With HSE06+D3, we obtain for SnP2S6 (R3, rhombohedral) a formation energy from the elements of -0.36 eV atom⁻¹.
Calculations on SrPd2Pt3 (P6/mmm, hexagonal) with r2SCAN with the RPA's correction yield a mean energy of a vacancy set including the random-phase approximation correction of 1.82 eV.
Calculations on CaCu3Se3 (R-3, rhombohedral) with r2SCAN+rVV10 yield a cell volume per atom of 19.9 Å³ per atom.
With r2SCANh, we obtain for Sr4Bi6O19 (I23, cubic) a net spin moment of 0.00 Bohr magnetons per atom.
With r2SCAN+rVV10, we obtain for Cu3SI (P21, monoclinic) a net spin moment of 0.00 Bohr magnetons per atom.
Calculations on CoNi4 (R-3m, rhombohedral) with r²SCAN yield a cell volume per atom of 10.6 Å³ per atom.
Calculations on YCoSi2(111) (Cmcm, orthorhombic) (ISPIN = 1) with r²SCAN yield an E_surf of 1.62 J m-2.
Calculations on CuGa2AsSe2(001) (I-4m2, tetragonal) with r2SCAN+rVV10 yield an E_vac − E_CBM (semilocal DFT) of 4.38 eV and a semilocal ionisation potential IP = E_vac − EV of 4.69 eV.
With r²SCAN, we obtain for LaNi2Si(061) (Cmcm, orthorhombic) (ISPIN = 1) an E_surf of 1.31 J m-2.
Calculations on ordered SrTe0.5S0.5 (R-3m, rhombohedral) with r2SCAN+rVV10 yield a formation energy from the elements of -2.22 eV atom⁻¹.
With r²SCAN, we obtain for a neutral gallium monovacancy in LiGa3As2Te2 (P-4m2, tetragonal) a change in total cell magnetization due to one vacancy of 1 μB.
Calculations on LaZn2Al2 (I4/mmm) with r²SCAN yield a net spin moment of 0.00 Bohr magnetons per atom.
With r2SCAN+rVV10, we obtain for elpasolite CLLC a calculated density of 3.47 g cm⁻³, a signed distance to the hull of all other phases (positive above) of 14 meV per atom and a cohesive energy per atom of 4.06 eV atom⁻¹. When Cs2LiLaCl6 (elpasolite, Fm-3m) is measured, the density is 3.3 g/cm³ (single crystal, Ce-doped).
Calculations on Hf4PdAg (P4/mmm) with r²SCAN yield a γ (most stable face and termination) of 1.12 J m-2 and a work function of the most stable termination of the lowest-energy surface of 3.94 eV.
Calculations on Ag2BeSiS4 (I-4, tetragonal) with HSE06 yield a theoretical bandgap of 3.43 eV.
With r²SCAN, we obtain for MgZn2-type BaMg2 a cell volume per atom of 33.8 Å³ per atom. Experimentally, it has a volume of 34.16 Å³/atom (diffraction).
Calculations on CaCu4Ag(131) (Cmmm, orthorhombic) with r²SCAN yield an E_surf of 1.22 J m-2.
Calculations on Rh4Be3Si (I4/mmm) with r²SCAN yield a modulus of rigidity (G) of 131 GPa and a tensile modulus of 332 GPa.
Calculations on BaMg2Si2O7 (Cmcm, orthorhombic) with r2SCAN+rVV10 yield a calculated density of 3.53 g cm⁻³, a signed distance to the hull of all other phases (positive above) of 22 meV per atom and a cohesive energy per atom of 6.13 eV atom⁻¹.
Calculations on Fe6Al2B(21-30) (P-62m, hexagonal) with r²SCAN yield an E_surf of 2.24 J m-2.
Calculations on ZrTiTe3(11-20) (P-31c, trigonal) with r2SCAN+rVV10 yield an E_surf of 0.77 J m-2.
With HSE06, we obtain for La8NbV7O32 (P1, triclinic) a formation energy from the elements of -3.13 eV atom⁻¹.
Calculations on HfPd6Ge (P4/mmm, tetragonal) with r²SCAN yield a formation energy from the elements of -0.62 eV atom⁻¹.
Calculations on a neutral nitrogen monovacancy in Ca7Ge3N2 (Cmmm, orthorhombic) (nitrogen chemical potential at its upper limit) with r²SCAN yield an E_f of 3.04 eV.